First-principles data

Ta-Nb-Mo compound TaNbMo₂ in Fm3̄m by LDA (remark: doubtful) -> density of states within about 0.2 eV of the Fermi level 0.601 states/eV per atom
rhombohedral double perovskite Ba₂BiTaO₆ by AM05 -> calculated smallest direct gap 2.550 eV; vs observed: Ba2BiTaO6 (R-3): band gap = 3.2 eV (film, 40 nm, optical absorption)
Pb₂Sn₂S₃Se in R3̄m, under uniaxial strain of -4.5% in the [0001] direction by PBEsol -> energy relative to the unstrained cell 8.105 meV/atom, uniaxial stress, positive in tension -2.173 GPa
Mg-Co compound Mg₄Co in I4/m by HSE06 -> calculated band gap 0.00 eV
SnBrI₃ in P2₁, at 2 gigapascals by rVV10 -> lowest optical phonon at the zone centre (negative if imaginary) 13.08 cm⁻¹
indium gallium arsenide (In₄GaAs₅) in Imm2, under uniaxial strain of -3% in the [100] direction by HSE12s -> calculated smallest direct gap 0.479 eV; vs observed: Ga0.2In0.8As (alloy, F-43m): band gap = 0.51 eV (film, 300 K, direct, epitaxial single crystal on (100) GaAs, n = 1e17 to 1e18 cm-3, electroreflectance)
Ca₃GeO in Imma, +1.5% equibiaxial strain in (001) by PBEsol -> volume 20.9 Å³ per atom; vs observed: unstrained Ca3GeO (Pm-3m): volume = 21.14 Å³/atom (diffraction)
SnSi2Ge3 in Cm, +1% biaxial strain in the (001) plane by HSE06 -> calculated smallest direct gap 1.203 eV, energy relative to the unstrained cell 2.253 meV/atom, mean in-plane stress, positive in tension 1.504 GPa
CdHg3Te4 in I-42m, +6.75% shear strain between [001] and [110] by r2SCAN0 (remark: doubtful) -> calculated smallest direct gap 0.858 eV
MgHfPtZn in F-43m, +0.75% biaxial strain in the (001) plane by optB86b-vdW -> volume 16.9 Å³ per atom
TaZr2 in P6/mmm by SevenNet-0 (machine-learned potential) -> shear modulus (Hill average) 15.37 GPa, Young's modulus (Hill average) 44.10 GPa, elastic constant C11 142.2 GPa, elastic constant C12 96.02 GPa, elastic constant C13 93.05 GPa, elastic constant C33 156.0 GPa
Nb-In compound Nb₂In in I4/mmm by HSE06 (remark: without LO-TO splitting) -> highest zone-center phonon 210 cm⁻¹